## AsCdPSn (I212121)
HSE results
volume per atom: 26.9 Å³/atom

## GeO4Ti (Pmc21)
GGA-PBEsol results
lowest optical phonon frequency at Γ (imaginary shown as negative): 81.38 1/cm
κl,avg (300 K): 7.026 W/mK
directionally averaged lattice thermal conductivity at 300 K without isotope scattering: 7.064 W/mK

## Cu2ScAlS3Se (P1)
GGA-PBEsol results
K0: 63 GPa

## ordered Zn0.5Mg0.5 (R-3m)
r²SCAN results
remark: doubtful
Fermi velocity averaged over the Fermi surface: 9.133 10⁵ m/s

## H6MnNa3 (R-3)
B3PW91 results
maximum spin magnetic moment on a single atom: 2.104 Bohr magnetons

## half-Heusler IrSbTi (F-43m), at 2 GPa
GGA-PBEsol results
remark: without LO-TO splitting
highest optical phonon frequency at Γ: 233 1/cm

## BaAlNiGe2 (F222)
GGA-PBEsol results
crystal density: 6.188 g/cm³
mean nearest-neighbour (NN) spacing: 2.664 Å
average distance between Al and its 4 nearest neighbours: 2.503 Å
average distance between Ni and its 4 nearest neighbours: 2.503 Å

## HfO6Pb2Zr (P1), at 1.5 GPa
GGA-PBEsol results
a-axis length: 4.114 Å
cell length b: 5.810 Å
lattice parameter c: 5.874 Å
crystal density: 9.227 g/cm³
mean nearest-neighbour (NN) spacing: 2.115 Å
shortest center-to-vertex distance in the Zr coordination polyhedron: 2.000 Å

## Nb3Zn (Pm-3m)
HSE results
density of states within about 0.2 eV of the Fermi energy: 1.123 states/eV per atom

## Au2BaP4 (I4/mmm)
vdW-DF-cx results
formation energy: -0.35 eV atom⁻¹

## AgAuCl4 (C2/c)
r²SCAN+D3(BJ)-ATM+SOC results
volume per atom: 24.6 Å³/atom
lab value: volume 24.88 Å³/atom (diffraction)

## Ba2O6SeSr (Fm-3m)
GGA-PBEsol results
VRH shear modulus G: 56.65 GPa
E_Hill: 146.2 GPa
Poisson's ratio (Voigt–Reuss–Hill average): 0.291
polycrystalline longitudinal elastic wave velocity vl: 5.591 km s⁻¹
polycrystalline shear wave velocity: 3.037 km s⁻¹